Al2SnSi2 (Pmma) was studied in DFT (r2SCAN), where its volume equals 20.7 Å³ per atom.
Within DFT (r2SCAN), ZrNH (F-43m) is found to have a magnetization M of 0.00 μB/atom.
MgFeSnO4 (P4_122) was studied in r²SCAN+U, where its shear modulus μ equals 51 GPa and its Young's modulus E equals 136 GPa.
Co3Rh2Pt (P6_322) was studied in DFT (r2SCAN), where its magnetization M equals 1.32 μB/atom.
Ba2TiSiP4 (C2/c) was studied in DFT (r2SCAN), where its magnetization M equals 0.00 μB/atom.
Li2C2O4·8H2O (P-1) was studied in r²SCAN+rVV10, where its theoretical density equals 1.76 g/cm^3.
Within a photovoltaic cell's simulation (drift-diffusion, with HSE06's gap and AMSET on r²SCAN's bands), Bi3SbTe6 (P2_1/m) is found to have a power conversion efficiency under 520 nm laser illumination of 2.9 %, a PV cell fill factor under monochromatic laser light at 520 nm of 48 %, a short-circuit current density J_sc normalized to laser irradiance at 520 nm of 418 mA/W and an open-circuit voltage under 520 nm laser illumination of 0.15 V.
LaYMo2N6 (P1) was studied in DFT (r2SCAN), where its theoretical density equals 5.08 g/cm^3, its signed distance to the hull of all other phases (positive above) equals 29 meV/atom and its crystal binding energy relative to isolated atoms equals 5.88 eV atom⁻¹.
CoTa2S6 (P-1) was studied in r²SCAN+rVV10, where its theoretical density equals 5.79 g/cm^3, its signed distance to the hull of all other phases (positive above) equals 55 meV/atom, its crystal binding energy relative to isolated atoms equals 5.38 eV atom⁻¹ and its D(E_F) equals 0.07 per eV per atom.
Within r²SCAN+U, FeTiSiO5 (Cc) is found to have a shear modulus μ of 75 GPa and a Young's modulus E of 193 GPa.
Within AFQMC on the volume (with the RPA's size correction), BeMoN2 (R3m) is found to have an AFQMC atomic volume of 8.84 Å³ per atom, an AFQMC volume correction of 0.6 % and a bulk modulus from auxiliary-field quantum Monte Carlo of 276 GPa.
HfNi2N (I4/mmm) was studied in DFT (r2SCAN), where its calculated band gap equals 0.00 eV.
MgV2O6 (Cmce) was studied in r²SCAN+rVV10, where its volume equals 12.7 Å³ per atom. Experimentally, MgV2O6 (C2/m) has a volume of 11.28 Å³/atom (diffraction).
Within DFT (r2SCAN), GeS2 (P3121) is found to have a volume of 23.4 Å³ per atom. As measured, GeS2 (I-42d) has a volume of 22.88 Å³/atom (diffraction).
Fe3WO6 (R-3) was studied in r²SCAN+U, where its calculated band gap equals 1.62 eV.
Within r²SCAN+rVV10, AuGeP (R3m) is found to have a theoretical density of 7.76 g/cm^3, a signed distance to the hull of all other phases (positive above) of 73 meV/atom and a crystal binding energy relative to isolated atoms of 3.90 eV atom⁻¹.
GaHfF7 (Cmme) was studied in r²SCAN+rVV10, where its theoretical density equals 6.06 g/cm^3, its signed distance to the hull of all other phases (positive above) equals 31 meV/atom and its crystal binding energy relative to isolated atoms equals 5.34 eV atom⁻¹.
Within DFT (r2SCAN), Nb2HgZn2Al2Si2 (Cmcm) is found to have a formation energy per atom of -0.29 eV atom⁻¹.
NbV2Mn4Ga (I4/mmm) was studied in DFT (r2SCAN), where its maximum atomic magnetic moment μ_max equals 2.78 μB, its saturation magnetic polarisation J_s equals 0.44 T and its magnitude of the spin polarisation P at the Fermi energy equals 67 %.
Within hybrid DFT (HSE06), KLiLa5MoTc4O18 (P2_1) is found to have a calculated band gap of 1.43 eV.
Within DFT (r2SCAN), PdTe (P4_2/mmc) is found to have a magnetization M of 0.00 μB/atom.
Ti7TaC8 (Fm-3m) was studied in DFT (r2SCAN), where its theoretical density equals 6.19 g/cm^3, its signed distance to the hull of all other phases (positive above) equals -2 meV/atom, its crystal binding energy relative to isolated atoms equals 7.33 eV atom⁻¹ and its D(E_F) equals 0.17 per eV per atom.
Within DFT (r2SCAN), Fe2CoSi (P4/nmm) is found to have a volume of 10.9 Å³ per atom.
TiAlAs2 (Cmc21) was studied in r²SCAN+rVV10, where its formation energy per atom equals -0.64 eV atom⁻¹.